With GGA-PBE, we obtain for vuorelainenite (MnV2O4) an elastic stiffness coefficient c33 of 200 GPa, an elastic stiffness coefficient c44 of 41.5 GPa and an elastic stiffness coefficient c66 of 41.5 GPa.
Calculations on Ti4Ni2O (Fd-3m) with vdW-DF2 yield an elastic stiffness coefficient c33 of 236 GPa, an elastic stiffness coefficient c44 of 60.8 GPa and an elastic stiffness coefficient c66 of 60.8 GPa.
With r2SCAN+D3, we obtain for diamond cubic Si an elastic stiffness coefficient c33 of 169 GPa, an elastic stiffness coefficient c44 of 82.2 GPa and an elastic stiffness coefficient c66 of 82.2 GPa. As measured, it has a C33 of 165.7 GPa (single crystal, literature standard; sample axes, axes 1 and 2 not cube axes) and a C44 of 79.6 GPa (diamond, single crystal, pure).
Calculations on CsCl-type FeAl with r2SCAN+D4 yield an elastic stiffness coefficient c33 of 271 GPa, an elastic stiffness coefficient c44 of 113 GPa and an elastic stiffness coefficient c66 of 151 GPa.
With revPBE+D3, we obtain for Zr3Al (Pm-3m) an elastic stiffness coefficient c33 of 162 GPa, an elastic stiffness coefficient c44 of 87.0 GPa and an elastic stiffness coefficient c66 of 87.0 GPa.
With PBE+U, we obtain for rutile FeF2 (P42/mnm) an elastic stiffness coefficient c33 of 148 GPa, an elastic stiffness coefficient c44 of 30.4 GPa and an elastic stiffness coefficient c66 of 70.6 GPa. Experiment gives it a C33 of 173.2 GPa (298 K).
Calculations on chalcopyrite ZnSnP2 (I-42d) with vdW-DF2 yield an elastic stiffness coefficient c33 of 84.2 GPa, an elastic stiffness coefficient c44 of 43.9 GPa and an elastic stiffness coefficient c66 of 43.6 GPa.
With optB88-vdW, we obtain for TmPO4 (I41/amd) an elastic stiffness coefficient c33 of 379 GPa, an elastic stiffness coefficient c44 of 82.6 GPa and an elastic stiffness coefficient c66 of 21.0 GPa. Measurements on it find a C44 of 67 GPa (zircon, earlier measurement) and a C66 of 16 GPa (zircon, earlier measurement).
With revPBE+D3, we obtain for cubic SrCl2 an elastic stiffness coefficient c33 of 68.6 GPa, an elastic stiffness coefficient c44 of 8.8 GPa and an elastic stiffness coefficient c66 of 8.8 GPa. Experimentally, it has a C44 of 9.72 GPa.
With r2SCAN+D3, we obtain for B1 BaS an elastic stiffness coefficient c33 of 104 GPa, an elastic stiffness coefficient c44 of 18.8 GPa and an elastic stiffness coefficient c66 of 18.8 GPa.
Calculations on HoMnO3 (P63cm) with r2SCAN+rVV10 yield an elastic stiffness coefficient c33 of 355 GPa, an elastic stiffness coefficient c44 of 104 GPa and an elastic stiffness coefficient c66 of 58.3 GPa.
Calculations on chalcopyrite ZnSiP2 (I-42d) with optB86b-vdW yield an elastic stiffness coefficient c33 of 136 GPa, an elastic stiffness coefficient c44 of 70.7 GPa and an elastic stiffness coefficient c66 of 68.8 GPa.
With PBE0, we obtain for B1 NaF an elastic stiffness coefficient c33 of 102 GPa, an elastic stiffness coefficient c44 of 28.8 GPa and an elastic stiffness coefficient c66 of 28.8 GPa. In experiments on it, the C44 is 28.1 GPa (rocksalt).
Calculations on cubic perovskite RbCaF3 with MS2 yield an elastic stiffness coefficient c33 of 115 GPa, an elastic stiffness coefficient c44 of 20.0 GPa and an elastic stiffness coefficient c66 of 20.0 GPa.
Calculations on galenobismutite (PbBi2S4) with GGA-PBE (remark: it relaxed far from the starting structure) yield an elastic stiffness coefficient c33 of 75.1 GPa, an elastic stiffness coefficient c44 of 27.0 GPa and an elastic stiffness coefficient c66 of 6.0 GPa.
With GGA-PBE, we obtain for perovskite YTiO3 an elastic stiffness coefficient c33 of 287 GPa, an elastic stiffness coefficient c44 of 66.0 GPa and an elastic stiffness coefficient c66 of 92.4 GPa.